DFT results

Experimentally, PdCoO2 (R-3m) has a = 2.831, c = 17.746 Å (delafossite 3R, hexagonal setting, powder X-ray diffraction). We ran DFT-PBE on delafossite PdCoO2 [R-3m, rhombohedral] (remark: doubtful) and found that its lattice constant c is 17.85 Å and its mean distance from the Pd site to its 2 nearest neighbours is 2.012 Å. When Co2AgPd2Si5 [P4mm, tetragonal] is calculated with DFT (LDA), the theoretical band gap is 0.00 eV. When CeRhCd2In3 [P-4m2, tetragonal] is calculated with revTPSS, the density of states within about 0.2 eV of the Fermi level is 0.911 states/eV per atom, the spin polarisation near the Fermi level is 52.26 % and the largest spin moment on one atom is 0.751 μB. When Ge (Fd-3m) is measured, the volume is 22.63 Å³/atom (diffraction). We ran Tersoff (force field) on R8 germanium (remark: doubtful: it relaxed to a cell whose proportions differ from the given one's by over 8%) and found that its volume is 20.7 Å³ per atom. We ran DFT-PBE on HfZrTi2O8 [I-4] and found that its theoretical smallest direct gap is 3.276 eV. We ran MACE-MPA-0 (machine-learned potential) on NiCuAl [P3m1, trigonal] and found that its formation energy is -0.16 eV per atom. When unstrained ZrSiO4 (I41/amd) is measured, the volume is 10.94 Å³/atom (diffraction). We ran DFT-r2SCAN on ZrSiO4 (zirconium(IV) silicate) [I41/amd, tetragonal] (-1.5% uniaxial strain along [110]) and found that its volume is 10.9 Å³ per atom. We ran DFT-r2SCAN on a sheet of HfSn2S5Se (+1.5% biaxial strain in its plane) and found that its electron affinity is 5.65 eV. We ran DFT-PBE on Sc2YN3 [Immm, orthorhombic] and found that its shear modulus (Hill average) is 136.5 GPa and its Young's modulus (Hill average) is 327.3 GPa. We ran DFT-r2SCAN on Si2CO6 [C222, orthorhombic] and found that its volume is 11.5 Å³ per atom. When Ge7C [P3m1, trigonal] (+1.6% biaxial strain in the (0001) plane) is calculated with revTPSS (remark: doubtful: the k-mesh, or the interpolation on it, may be too coarse), the density of states within about 0.2 eV of the Fermi level is 0.097 states/eV per atom. When WRhCo2 [P4/mmm] (on the lattice of TaRhCo2) is calculated with DFT-PBE, the magnetic moment is 0.19 μB per atom. We ran PBE+U on RbNa2NiF5 [P4/mbm, tetragonal] and found that its volume is 15.1 Å³ per atom. We ran SevenNet-l3i5 (machine-learned potential) on LiAlSn2O6 [R3, rhombohedral] and found that its lowest optical phonon at the zone centre (negative if imaginary) is 144.5 cm⁻¹. We ran DFT-r2SCAN on Cs2KNi2F9 [P63/mmc, hexagonal] and found that its magnetic moment is 0.43 μB per atom. We ran DFT-PBEsol on Pt3Ni3GeSi2 [Pm, monoclinic] and found that its density of states within about 0.2 eV of the Fermi level is 0.245 states/eV per atom. Experiment gives CdCl2 (R-3m) a formation enthalpy of -391.5 kJ/mol (298 K). When CdCl2 [Fm-3m] is calculated with PET-OMAD-S+D3(BJ) (machine-learned potential), the formation energy is -0.99 eV per atom. We ran DFT-r2SCAN on Y3Sc3FeSb2 [Amm2] (+1% uniaxial strain along [010]) and found that its lattice constant a is 4.059 Å, its lattice constant b is 13.77 Å, its lattice constant c is 7.910 Å, its density is 5.265 g/cm³, its mean distance to the nearest neighbour is 2.884 Å and its shortest distance from Fe to its first shell of neighbours is 2.647 Å. As measured, PtSn4 (Ccce) has a volume of 23.39 Å³/atom (diffraction). When PtSn4 [Ccce] is calculated with DFT-PBEsol, the volume is 23.4 Å³ per atom. We ran DFT (LDA) on Ge2BiGaTe5 [P3m1, trigonal] (at 3 GPa) and found that its density of states at the Fermi level is 0.222 states/eV per atom. We ran DFT-PBE on SrHfZn2 [P4/mmm, tetragonal] (+2% uniaxial strain along [001]) and found that its density of states within about 0.2 eV of the Fermi level is 0.596 states/eV per atom, its energy relative to the unstrained cell is 1.317 meV/atom and its uniaxial stress, positive in tension is 1.052 GPa. When LuVIn [Fmm2, orthorhombic] (-1.5% biaxial strain in the (010) plane) is calculated with DFT-PBEsol, the longest distance from Lu to its first shell of neighbours is 3.536 Å and the strain normal to the (010) plane is 0.886 %. We ran WC on ZrTi2N3 [Immm, orthorhombic] and found that its density of states within about 0.2 eV of the Fermi level is 0.410 states/eV per atom. In the lab, Cs3Sb2Cl9 (orthorhombic beta phase, Pnma) at ambient pressure shows an optical gap of 2.86 eV (UV-vis absorption). We ran rev-vdW-DF2 on alpha-Cs3Sb2Cl9 [P321] (at 6 GPa) and found that its theoretical smallest direct gap is 1.881 eV.